Calculated properties

crystal & symmetry & case & functional & remark & result & experiment \\
\hline
alpha-cristobalite germanium oxide (001) & #92 & slab thickness = 5.4 Å & PBE0@PBE & - & EA 5.09 eV & - \\
WMoS₂Se₂ & #8 & two-dimensional structure, number of layers: 3 & optB86b-vdW & doubtful & E_vac − E_VBM 4.09 eV & - \\
CsRbO₂ (100) & #44 & slab thickness = 8.4 Å & PBEsol & - & E_vac − E_VBM 1.92 eV & - \\
barium tetrafluorostannate & #129 & - & PBE0@PBE & - & calculated smallest valence-to-conduction band gap at the same k-point 5.170 eV & - \\
GeSi₅ & #119 & neutral silicon antisite on the germanium site (Si_Ge), 30-atom simulation cell, Si-rich chemical potentials & PBEsol & - & formation energy E_f 0.00 eV & - \\
MnFePdPt₅ & #38 & - & LAK & - & density of states within about 0.4 eV of the Fermi energy 0.486 states/eV per atom; degree of spin polarisation around EF -8.54 %; max. atomic spin moment ms 4.073 μ_B & - \\
CdGe₃S₄ & #160 & - & PBEsol & - & ΔHf -0.36 eV per atom & - \\
Co9Cu & Amm2 & (010) surface, 6.3 Å film & PBE & - & net magnetization 1.62 μB per atom & - \\
Ge₆As₅P & - & two-dimensional structure & revPBE & - & enthalpy of mixing from the two-dimensional end members GeP and GeAs of the same structure type 1.86 meV per atom & - \\
orthorhombic germanium monoselenide & - & two-dimensional structure, number of layers: 3 & HSE06@PBE & - & EA 3.49 eV & GeSe (Pnma): electron affinity = 4.27 eV (ionisation energy less the band gap) \\
Sn₃S₂Se₄ & #156 & hafnium substituting for tin (Hf_Sn) (site 3 of 3), on 1 of 12 sublattice sites & HSE06 & - & calculated largest spacing between adjacent energy levels near the Fermi level 0.980 eV; calculated electronic gap between occupied and empty levels 0.980 eV & - \\
LaIr₂ & #227 & neutral lanthanum vacancy (V_La), 24-atom host supercell & PBE & doubtful: the average over energy may be far from the value at the Fermi level itself, and can even change the other way & density of states within about 0.4 eV of the Fermi energy 0.769 states/eV per atom & - \\